{"formula": "hexagonal AlBSb2", "sg": "P-6m2, #187", "xc": "PBE+D3", "E_f [eV/atom]": 0.95}
{"formula": "NdS", "sg": "Fm-3m", "case": "+2.4% uniaxial strain along [001]", "xc": "CHGNet 0.3.0 (machine-learned potential)", "remark": "without LO-TO splitting", "highest-frequency Γ mode without LO–TO splitting [cm-1]": 180}
{"formula": "orthorhombic zinc nickel cadmium fluoride (ZnNiCd2F8)", "sg": "Immm, #71", "xc": "GGA-PBEsol", "maximum atom-resolved spin moment [μ_B]": 1.673}
{"formula": "tetragonal scandium orthotantalate", "sg": "I41md, #109", "xc": "GGA-PBE", "direction-averaged hole mass m_h (harmonic mean) [m_0]": 2.286}
{"formula": "hexagonal intermetallic MoW6Co", "sg": "P-6m2, #187", "xc": "GGA-PBEsol", "magnetization M [μ_B/atom]": 0.09}
{"formula": "tetragonal Cs3BrI2", "sg": "P4/mmm, #123", "xc": "DFT-LDA", "lowest zone-center optical phonon frequency (negative if imaginary) [cm-1]": 32.27}
{"formula": "cubic lithium copper hafnium sulfide (LiCuHf4S8)", "sg": "F-43m, #216", "xc": "GGA-PBE", "mass density [g/cm³]": 6.045, "average nearest-neighbour interatomic distance [Å]": 2.404, "cell parameter a [Å]": 10.46, "mean distance between the hafnium site and the 6 closest atoms [Å]": 2.573}
{"formula": "2H-SiC", "sg": "P63mc", "case": "started as wurtzite", "xc": "r²SCAN", "cell volume per atom [Å3/atom]": 10.3, "experiment": "volume 10.34 Å³/atom (diffraction)"}